First-principles data

Crystal  Symmetry  Method  Cell volume per atom [Å3/atom]  lab value
Li1 Ni1 O4 Ru1  No. 74  r2SCAN+U  10.6  -
Br2 H2 Si1  No. 36  r2SCAN+D4  26.1  -
MgSO3·6H2O  R3  r2SCAN+rVV10  8.6  volume 8.90 Å³/atom (diffraction)
B2 Fe2 V1  No. 38  r2SCAN  9.2  -
TiGaAlGe  I-4m2  r2SCAN  15.4  -
H10 O3 Si3  No. 1  r2SCAN+D4  11.9  -
Hg1 Ni4 Np1  No. 216  r2SCAN  14.3  -
Ge3 La1 Ni5  No. 63  r2SCAN  14.8  -
Cd3 K8 Li8 S11  No. 119  r2SCAN+rVV10  21.9  -
tetragonal BiOBr  No. 129  r2SCAN+D4  21.2  volume 20.64 Å³/atom (diffraction)
Cl3 Ge1 Na1  No. 161  r2SCAN+rVV10  27.9  -
half-Heusler LiMgBi  No. 216  r2SCAN  25.9  -
F6 Ni1 Pd2  No. 136  r2SCAN+U  13.1  -
As4 Ba1 Pd2  No. 139  r2SCAN  23.7  -
Rb2CuVS4  Fddd  r2SCAN  36.8  -
B6 Ca1 Ni2 Sm4  No. 166  r2SCAN  16.1  -